DFT results

crystal	space group	case	measured	theory	result
Nb2MoB2	Cmmm	-	-	DFT-PBE	mass density 8.14 g/cc; decomposition energy ΔE_d (compound minus competing phases) 48 meV/atom; E_coh 7.18 eV per atom; DOS at E_F 0.32 per eV per atom
RbLiMn2Bi2	P4/nmm	-	-	r²SCAN+rVV10	largest atom-resolved magnetic moment 4.34 Bohr magnetons; magnetization 0.00 T; energy gain of the FM state over the most stable alternative spin configuration -239 meV per magnetic atom
Ba2Fe2O5	Imma	-	-	r²SCAN+U	calculated min. direct gap 2.22 eV
AgBiS2	R-3m	-	AgBiS2 (alloy, Fm-3m): band gap 0.79 eV (photothermal deflection spectroscopy)	DFT-HSE06	calculated E_gap 1.14 eV
cubic K2GeF6	-	start: r²SCAN	-	GW (G0W0 from r²SCAN)	calculated E_gap 11.72 eV
InAlS2	Fdd2	-	-	DFT-PBE	V/N 25.5 Å^3/atom
LiTa4C5	I4/m	-	-	DFT-r2SCAN	V/N 10.9 Å^3/atom
HS2O3Cl3	P1	-	-	r²SCAN+rVV10	V/N 19.2 Å^3/atom
RbBeH3 perovskite	-	-	-	DFT-r2SCAN	mass density 3.07 g/cc; decomposition energy ΔE_d (compound minus competing phases) 337 meV/atom; E_coh 2.24 eV per atom
KAl(OH)4	I41/a	-	-	DFT-r2SCAN	V/N 11.1 Å^3/atom
Rb2HgSiS4	I-42m	-	-	DD-RSH-CAM with spin-orbit coupling	calculated E_gap 4.09 eV
TmNi2Sn	Pnma	-	-	DFT-r2SCAN	V/N 17.6 Å^3/atom